SCAN gives CsCl-type RhIn in Pm-3m (biaxial ε∥ = -0.8%, (110) plane) an atomic volume of 16.1 Å3/atom. In experiments on unstrained RhIn (Pm-3m), the volume is 16.32 Å³/atom (diffraction). r2SCAN meta-GGA predicts that ScTi2TaO8 in I-4m2 has an atomic volume of 11.7 Å3/atom.